At the TDDFT on the F centre (PBE0, in an embedded cluster) level, Rb<sub>4</sub>CaCl<sub>6</sub> (R-3c, rhombohedral) shows a mean energy of the F centre's absorption band by TDDFT of 2.47 eV, a photon energy of the lowest part of the F centre's band by TDDFT of 2.35 eV and a splitting of the F centre's band by TDDFT of 0.28 eV.
According to r2SCAN, Nb<sub>8</sub>Au<sub>3</sub>N<sub>4</sub> (R3m, rhombohedral) has a formation energy of -0.73 eV/atom.
At the r2SCAN level, RhCu7Al6 (R3m) shows a magnetic moment of 0.00 μB/atom.
At the r2SCAN level, Cu<sub>6</sub>Al<sub>19</sub>Se<sub>32</sub> (Cm, monoclinic) (remark: the magnetic order is undecided) shows a magnetic moment of 0.01 μB/atom.
According to r2SCAN+rVV10, CsHf<sub>2</sub>GeTe<sub>2</sub> (P6<sub>3</sub>/mmc, hexagonal) has a volume of 28.2 Å³/atom.
At the HSE06 level, Lu<sub>3</sub>As<sub>5</sub>O<sub>12</sub> (R3, rhombohedral) shows a computed band gap of 4.99 eV.
At the r2SCAN level, BaZnGe (P-6m2) shows a density of 5.54 g/cm³, an energy above competing phases of 5 meV/atom, a cohesive energy of 3.05 eV/atom and a states at Fermi level of 0.24 per eV per atom.
At the r2SCAN level, TaMoGeB<sub>2</sub> (Pmmn, orthorhombic) shows a density of 10.65 g/cm³, an energy above competing phases of 168 meV/atom, a cohesive energy of 6.37 eV/atom and a states at Fermi level of 0.30 per eV per atom.
According to r2SCAN, MoRe<sub>7</sub>Al<sub>4</sub> (Cm, monoclinic) has a spin polarisation of the current, negative for the minority spin of 0.00 %, a lowest plasma frequency of any direction of 4.09 eV, a highest plasma frequency of any direction of 4.57 eV, a resistivity times mean free path of 14.1 10⁻¹⁶ Ω m², a resistivity times mean free path, along the best axis of 12.9 10⁻¹⁶ Ω m² and a resistivity times mean free path, along the worst axis of 16.2 10⁻¹⁶ Ω m².
According to r2SCAN, the (001) surface of RbZr2S4 (P21/m) has a surface energy of 0.28 J/m2.
At the r2SCAN+rVV10 level, Tl<sub>2</sub>SiSe<sub>3</sub> (P-1, triclinic) shows a bulk modulus of 22 GPa.
At the PBEsol level, AgTaO<sub>3</sub> (Pnma, orthorhombic) shows a volume of 11.9 Å³/atom. When AgTaO3 (R3c) is measured, the volume is 12.10 Å³/atom (diffraction).
At the r2SCAN level, Sc2ZrGe5Se (Pmmn) shows a formation energy of -0.78 eV/atom.
At the HSE06 level, LiCuZnAl2Se2S3 (C2221) shows a formation energy of -1.09 eV/atom.
According to r2SCAN, Mg<sub>4</sub>Ta<sub>6</sub>Mo<sub>6</sub>InGeC<sub>9</sub> (Cm, monoclinic) has a formation energy of -0.35 eV/atom.
According to PBEsol, RhZnAl (I4mm) has a volume of 13.5 Å³/atom.
According to r2SCAN+rVV10, Cs<sub>12</sub>Ag<sub>5</sub>CuSnTa<sub>5</sub>Te<sub>20</sub>Se<sub>4</sub> (F222, orthorhombic) has a density of 5.40 g/cm³, an energy above competing phases of 33 meV/atom, a cohesive energy of 3.62 eV/atom and a states at Fermi level of 0.00 per eV per atom.
According to HSE06, Rb<sub>2</sub>NaRuBr<sub>6</sub> (I4/m, tetragonal) has a computed least direct gap of 2.10 eV.
According to r2SCAN, Ga<sub>2</sub>Ge<sub>2</sub>O<sub>7</sub> (P-1, triclinic) has a volume of 9.6 Å³/atom.
At the r2SCAN level, the (11-20) surface of Ca2La3Ge3 (P63/mcm) shows a work function of 2.68 eV.
At the DD-r2SCANH with spin-orbit coupling level, InAl2Sb3 (P63mc) shows a computed band gap of 1.25 eV.
At the r2SCAN level, BaPtGe (P213) shows a bulk modulus of 73 GPa.
According to r2SCAN, CsBaHf<sub>6</sub>N<sub>9</sub> (P312, trigonal) has a shear modulus of 74 GPa and a Young's modulus of 189 GPa.
According to r2SCAN, MgAl2O4 (P2/c) has a density of 3.64 g/cm³, an energy above competing phases of 30 meV/atom and a cohesive energy of 6.12 eV/atom. Measurements on MgAl2O4 (Fd-3m) find a cohesive energy of 6.101 eV per atom. Measurements on MgAl2O4 (spinel, Fd-3m) find a density of 3.578 g/cm³ (71.7 wt% Al2O3).
At the r2SCAN level, the (10-10) surface of InAl3Te6 (P31) shows a surface energy of 0.31 J/m2.
According to r2SCAN, Ta2FeOsAl2 (P4/mmm) (remark: the magnetic order is undecided) has a magnetic moment of 0.33 μB/atom.
According to r2SCAN+D4, AlTe3 (Ibam) has an exfoliation energy of 14.7 meV/Å².
According to r2SCAN, the (001) surface of TaMo4Si (P42/mmc) has a work function of 4.17 eV.
According to r2SCAN, the LiCu<sub>3</sub> (213) surface (I4/mmm, tetragonal) has a work function of 3.68 eV.
At the r2SCAN level, WSiP<sub>3</sub> (R3m, rhombohedral) shows a magnetic moment of 0.00 μB/atom.
At the r2SCAN level, Ni<sub>16</sub>TlAl<sub>10</sub>P<sub>2</sub> (P4/mmm, tetragonal) shows a volume of 12.8 Å³/atom.
According to HSE06, Mg2ZnP3H3 (C2) has a computed band gap of 2.35 eV.